First-principles data

## NaCl [P63/mmc]
LDA results
volume: 24.9 Å³ per atom
measured: NaCl (Fm-3m): volume 22.43 Å³/atom (diffraction)

## P2S5 [Fdd2]
r2SCAN results
volume: 25.3 Å³ per atom

## NbV<sub>2</sub>Co<sub>4</sub>B<sub>7</sub> (niobium vanadium cobalt boride) [Cmcm]
PBE results
volume: 8.8 Å³ per atom

## Mg<sub>2</sub>PCl [P-4m2]
PBE results
volume: 28.2 Å³ per atom

## lead zirconate titanate 50/50 (Pb<sub>2</sub>ZrTiO<sub>6</sub>) [P4/mmm]
RPBE results
volume: 13.9 Å³ per atom

## GaBP<sub>2</sub> [P-4m2]
PBE results
volume: 15.9 Å³ per atom

## CsRbPdHgI6 [P42/mmc]
MACE-MPA-0 (machine-learned potential) results
volume: 45.6 Å³ per atom

## HfTiN<sub>2</sub> (hafnium titanium nitride) [P4/mmm], pressure: 10 GPa
PET-OMAD-S (machine-learned potential) results
volume: 10.1 Å³ per atom

## MnS [P63/mmc]
WC results
volume: 15.1 Å³ per atom
measured: MnS (F-43m): volume 21.95 Å³/atom (diffraction)

## SnSi<sub>2</sub>Ge<sub>3</sub> [P3m1], (11-20) biaxial strain, ε = -2.4%
PET-OMat-S (machine-learned potential) results
volume: 23.6 Å³ per atom

## CdZnAl<sub>4</sub>O<sub>8</sub> (cadmium zinc aluminum oxide) [F-43m], pressure: 20 GPa
CHGNet 0.3.0 (machine-learned potential) results
volume: 9.4 Å³ per atom

## Si<sub>5</sub>C<sub>3</sub> [Cm]
PET-OMat-S (machine-learned potential) results
volume: 12.8 Å³ per atom

## intermetallic TmV<sub>2</sub>Sn<sub>2</sub> [Pbcm]
PBE results
volume: 20.8 Å³ per atom

## beta-Si3N4 [P63/m], started as P63/m
r2SCAN results
volume: 10.4 Å³ per atom
measured: volume 10.39 Å³/atom (200 K, diffraction)

## TaMoS2Te2 [P-6m2]
PBE+D3(BJ) results
volume: 21.1 Å³ per atom

## hexagonal diamond Sn [P63/mmc], started as P63/mmc
TPSS results
volume: 36.1 Å³ per atom
measured: Sn (I41/amd): volume 27.06 Å³/atom (298 K, diffraction)

## NbWSSe<sub>3</sub> [P3m1], (0001) biaxial strain, ε = +0.5%
PBE+D3(BJ) results
volume: 20.0 Å³ per atom

## Li<sub>2</sub>Fe<sub>3</sub>TeO<sub>8</sub> [P6<sub>3</sub>mc], (0001) biaxial strain, ε = +4.5%
PBE results
volume: 11.5 Å³ per atom

## SiGe [P-6m2]
Tersoff (force field) results
volume: 21.3 Å³ per atom

## Al<sub>4</sub>PAs<sub>3</sub> [Pmm2]
MACE-MPA-0 (machine-learned potential) results
volume: 22.7 Å³ per atom

## GaBBi<sub>2</sub> [P3m1]
PBE results
volume: 27.0 Å³ per atom

## HfTiVN<sub>3</sub> (hafnium titanium vanadium nitride) [P3m1], pressure: 8 GPa
PET-MAD-S 1.6 (machine-learned potential) results
volume: 9.7 Å³ per atom

## NiAgSi<sub>4</sub> (nickel silver silicide) [P4/mmm], pressure: 6 GPa
PBE results
volume: 15.2 Å³ per atom

## Ge<sub>3</sub>Si [P3m1]
PBEsol results
volume: 22.1 Å³ per atom

## SnCu<sub>3</sub>Hf<sub>4</sub>O<sub>12</sub> (tin copper hafnium oxide) [Im-3]
PBEsol results
volume: 11.5 Å³ per atom

## omega-titanium, +0.5% [11-20] uniaxial strain
PBE results
volume: 17.2 Å³ per atom
measured: unstrained Ti (P63/mmc): volume 17.64 Å³/atom (diffraction)

## SrPbBr4 [P4/nmm], at 8 GPa
rev-vdW-DF2 results
volume: 25.2 Å³ per atom

## elemental bismuth-I
PBE results
volume: 36.9 Å³ per atom
measured: volume 35.38 Å³/atom (diffraction)

## KLiBi<sub>2</sub>O<sub>6</sub> (potassium lithium bismuth oxide) [R32], pressure: 12 GPa
PET-OMAD-S (machine-learned potential) results
volume: 12.3 Å³ per atom

## indium(II) sulfide (InS) [P6<sub>3</sub>/mmc]
PET-MAD-S 1.6+D3(BJ) (machine-learned potential) results
volume: 26.3 Å³ per atom
measured: InS (Pnnm): volume 23.29 Å³/atom (diffraction)

## MoWN2 [P3m1], -1% biaxial strain in the (10-10) plane
PET-OMAD-S (machine-learned potential) results
volume: 9.8 Å³ per atom

## L1₀-ordered AuAg, -3% [100] uniaxial strain
PBE results
volume: 17.7 Å³ per atom